1. SnI4 [P-43m]: DFT-LDA bulk elastic modulus 10 GPa; vs experiment: SnI4 (Pa-3): bulk modulus = 7.9 GPa (298 K, isothermal)
2. monoclinic Zr2Si3O10 [C2, monoclinic]: MACE-MPA-0 (machine-learned potential) isotropic shear modulus μ (Hill approximation) 14.90 GPa, aggregate Young's modulus Y (VRH) 40.46 GPa, Hill-averaged Poisson ratio 0.357, vL (polycrystal) 6.328 km/s, S-wave velocity of the polycrystalline material 2.980 km/s, elastic-constant Debye temperature TD 328.3 K
3. WMo3S8, sheet, +3% uniaxial strain along a shortest lattice vector: r2SCAN meta-GGA a-axis lattice constant 3.279 angstrom, lattice constant b 10.94 angstrom, ⟨dNN⟩ 2.397 angstrom, thickness t measured between outermost atomic centres 3.089 angstrom, minimum first-shell distance around W 2.392 angstrom, first-shell W bond distance (max.) 2.425 angstrom
4. rhombohedral ordered Ge0.5Si2.5N4 [R-3m, rhombohedral]: DFT (PBE) calculated minimum direct band gap 2.494 eV
5. monoclinic ZnInGaTe4 [C2, monoclinic], +1.5% biaxial strain in the (001) plane: r2SCAN meta-GGA reciprocal of the direction-averaged inverse hole effective mass 0.253 m_e, energy difference ΔE with respect to the unstrained lattice 2.915 meV per atom, average of the two in-plane principal stresses (tension taken as positive) 1.017 GPa
6. rock-salt CdTe, -4.5% biaxial strain in the (001) plane, other dimensions held: revPBE density of states N(E) averaged over approximately EF ± 0.2 eV 0.373 states/eV per atom, avg. Fermi velocity vF 6.066 10⁵ m/s
7. RuGe2 [Cmce]: DFT (PBEsol) density of states N(E) averaged over approximately EF ± 0.4 eV 0.591 states/eV per atom
8. Ba2FeNbO6 [P4/mmm]: DFT (PBEsol) E_f -2.60 eV/atom
9. A15 V3Ir [Pm-3n, cubic]: DFT-LDA a-axis lattice constant 4.692 angstrom, density 11.09 g/cc, ⟨dNN⟩ 2.415 angstrom; vs experiment: a = 4.788 Å (A15)
10. Nb4C3Si MAX phase, -1% uniaxial strain along [0001]: DFT (PBEsol) volume 12.2 Å3/atom
11. monoclinic Ba3CdF8 [Pm, monoclinic], +2.4% uniaxial strain along [100], other dimensions held: SevenNet-l3i5 (machine-learned potential) energy difference ΔE with respect to the unstrained lattice 2.275 meV per atom, uniaxial stress σ (positive in tension) 1.620 GPa
12. Zr2Ge2TeO [P4mm], at 2.5 GPa: MACE-MPA-0 (machine-learned potential) volume 18.3 Å3/atom
13. tetragonal BaLaScO4 [I4mm, tetragonal]: HSE06 hybrid DFT calculated band-gap energy 4.42 eV
14. hcp Cd [P63/mmc, hexagonal], at 8 GPa: RPBE density of states N(E) averaged over approximately EF ± 0.2 eV 0.232 states/eV per atom, avg. Fermi velocity vF 13.23 10⁵ m/s, polarization-averaged intraband plasma energy 7.978 eV, ωp (basal plane) 7.463 eV, intraband plasma energy for polarisation parallel to the c axis 8.919 eV, orientationally averaged ρλ figure of merit 11.84 10⁻¹⁶ Ω m²
15. skippenite (Bi2Se2Te), +0.8% uniaxial strain along [11-20]: PBE+D3(BJ) volume 29.9 Å3/atom; vs experiment: unstrained Bi2Se2Te (R-3m): volume = 29.43 Å³/atom (diffraction)
16. monoclinic ordered Sn0.5Ge0.5O2 [P21/c, monoclinic]: rigid-ion Morse (force field) (remark: without LO-TO splitting) highest Γ-point phonon frequency 858 cm⁻¹
17. monoclinic Y2ScInN4 [Cm, monoclinic]: PBE0+D3(BJ)-ATM calculated band-gap energy 2.70 eV
18. monoclinic Na2CuF4 [P21/c, monoclinic], +3% uniaxial strain along [010]: SCAN highest spin moment of any atom 0.777 Bohr magnetons
19. orthorhombic MnFePtPd [Cmmm, orthorhombic], -1% biaxial strain in the (001) plane: SevenNet-0 (machine-learned potential) (remark: doubtful: it relaxed to a cell whose proportions differ from the given one's by over 8%) energy difference ΔE with respect to the unstrained lattice 3.866 meV per atom, average of the two in-plane principal stresses (tension taken as positive) -4.707 GPa
20. rhombohedral Cr3SnN [R-3m, rhombohedral], -1% biaxial strain in the (11-20) plane: DFT (PBE) volume 12.2 Å3/atom
21. monoclinic ordered Sc0.75In0.25N [C2/m, monoclinic], -1.5% uniaxial strain along [001]: PET-OMat-S (machine-learned potential) volume 11.8 Å3/atom
22. monoclinic Si2GeO6 [C2, monoclinic]: GW (G₀W₀@PBE) calculated band-gap energy 7.66 eV
23. LuNbSe4, nanosheet, -0.75% uniaxial strain in its plane, at right angles to a shortest lattice vector: DFT (PBEsol) calculated band-gap energy 0.00 eV
24. orthorhombic Sc2ZrAs2S2 [Pmmm, orthorhombic], +3% biaxial strain in the (010) plane: DFT (PBEsol) density of states N(E) averaged over approximately EF ± 0.2 eV 0.406 states/eV per atom, energy difference ΔE with respect to the unstrained lattice 25.76 meV per atom, average of the two in-plane principal stresses (tension taken as positive) 6.274 GPa